Calculated properties

crystal & symmetry & system & functional & remark & calculated bandgap energy [eV] & experiment \\
\hline
LaTaN$_2$O & Fmmm, No. 69 & -1% uniaxial strain parallel to [010] & HSE06@PBE & - & 1.90 & unstrained LaTaN2O (monoclinic perovskite, C2/m): band gap 1.95 eV (powder, UV-vis diffuse reflectance) \\
rhombohedral BiAlO3 & R3c & +2% biaxial strain in the (0001) plane, other dimensions held & PBE0@PBE & - & 4.89 & - \\
hexagonal GaN & - & +3% (0001) biaxial strain & GW (G0W0@PBE) & - & 2.63 & unstrained GaN (P63mc): band gap 3.34 eV \\
rhombohedral Mg2AsBr & No. 160 & under 2 GPa & HSE06@PBE & - & 0.88 & - \\
Cu6InAuS4 & R-3 & -1% biaxial strain in the (10-10) plane & DFT-PBEsol & - & 0.00 & - \\
Si2CGe & P3m1 & -1.5% biaxial strain in the (0001) plane & DFT-PBEsol & - & 0.00 & - \\
rock-salt AgF & Fm-3m & +0.75% biaxial strain in the (001) plane & LAK & - & 0.18 & unstrained AgF (rocksalt, Fm-3m): band gap 2.8 eV (indirect) \\
Na$_2$NbNO$_6$ & R32, No. 155 & P = 2.5 GPa & HSE06@PBE & - & 3.40 & - \\
W4S5Se3 & Cm & Cm order with 35% unlike pairs & GFN1-xTB (tight binding) & - & 1.45 & - \\
PbSi$_3$C$_2$Ge$_2$ & Cmm2, No. 35 & - & revPBE & - & 0.00 & - \\
Li$_3$TaSe$_2$Te$_2$ & F-43m, No. 216 & - & RPBE & - & 2.18 & - \\
layered LiTiO$_2$ & - & at the lattice parameters of LiMoO$_2$ & DFT-r2SCAN & - & 0.00 & - \\
ordered Hf$_{0.5}$Ti$_{0.5}$O$_2$ & Pmmn, No. 59 & - & B3LYP & - & 4.07 & Hf0.5Ti0.5O2 (orthorhombic, Pbcn): optical gap 3.42 eV (nanostructure, nanocrystalline sputtered film, allowed indirect transition, optical transmission) \\
ordered Mg$_{0.5}$Cd$_{0.5}$Cl$_2$ & - & atomically thin sheet & DFT-HSE06 & - & 5.83 & - \\
ordered Sn$_{0.25}$Ge$_{0.75}$Se & Pm, No. 6 & applied [010]–[001] shear of +3.38% & GW (G0W0@PBE) & - & 0.83 & - \\
Ga$_5$AlN$_6$ (gallium aluminum nitride) & P31m, No. 157 & - & HSE06@PBE & - & 3.60 & - \\
ordered AlAs$_{0.5}$Sb$_{0.5}$ & R3m, No. 160 & biaxially strained by +1% in the (0001) plane, cell otherwise fixed & DFT (LDA) & - & 0.33 & - \\
CdMnSe$_2$ (cadmium manganese selenide) & Cm, No. 8 & - & DFT (LDA) & - & 0.90 & - \\
Ta$_5$NbC$_3$ (tantalum niobium carbide) & Cm, No. 8 & -2% (100) biaxial strain & DFT-PBEsol & - & 0.00 & - \\
Mo$_2$ZrN$_3$ (molybdenum zirconium nitride) & P-3m1, No. 164 & biaxially strained by +2% in the (0001) plane, cell otherwise fixed & DFT-PBE & - & 0.00 & - \\
SiGe & P-6m2 & - & GLLB-SC & - & 0.64 & Si0.5Ge0.5 (alloy, amorphous): optical gap 1.45 eV (film, hydrogenated a-Si,Ge:H, about 50 at.% Ge, glow discharge, Tauc plot) \\
HfTi$_3$AlN$_3$ (hafnium titanium aluminum nitride) & P-6m2, No. 187 & +2% uniaxial strain parallel to [11-20] & DFT-PBE & - & 0.00 & - \\
ZnGa$_2$SiO$_6$ & I4/m, No. 87 & - & PBE0@PBE & - & 2.88 & - \\
GeSe & P6$_3$mc, No. 186 & P = 2 GPa & HSE06@PBE & - & 0.92 & GeSe (orthorhombic, Pnma) at ambient pressure: band gap 1.16 eV \\
thenardite-type Ag$_2$SO$_4$ & - & -2% (100) biaxial strain & DFT-PBEsol & - & 1.19 & unstrained Ag2SO4 (orthorhombic, Fddd): band gap 3.86 eV (powder, 300 K, UV-vis-NIR diffuse reflectance) \\
InTaC2 & P63mc & on the lattice of InVC2 & SCAN & - & 0.46 & - \\
HfZrSe4 & P-3m1 & +2% biaxial strain in the (0001) plane, other dimensions held & DFT (LDA) & doubtful: the gap is so narrow that the bands may be crossed or inverted & 0.14 & - \\
Mn$_6$Zn$_2$BN & P4/mmm, No. 123 & - & DFT-r2SCAN & - & 0.00 & - \\
Pb2AsTaO6 & Amm2 & -2% uniaxial strain along [001] & revPBE & - & 0.68 & - \\
LiNaO (lithium sodium oxide) & P4/nmm, No. 129 & biaxially strained by -2.4% in the (001) plane, cell otherwise fixed & PBE0@PBE & - & 6.08 & - \\
CrTiZrN3 & P3m1 & - & DFT-PBE & - & 0.00 & - \\
intermetallic CoAl$_4$ & I4/m, No. 87 & +1.6% uniaxial strain parallel to [001] & revTPSS & - & 0.00 & - \\